Calculated properties

AIREBO (force field) predicts that C (Fd-3m, no. 227) (+2% biaxial strain in (001), no Poisson relaxation) has an energy difference ΔE with respect to the unstrained lattice of 16.33 meV/atom and an avg. in-plane stress (+ = tension) of 22.07 GPa.

DFT-r2SCAN predicts that CsCl-type MgPd has an atomic volume of 16 Å^3/atom. In the lab, MgPd (Pm-3m) shows a volume of 15.78 Å³/atom (diffraction).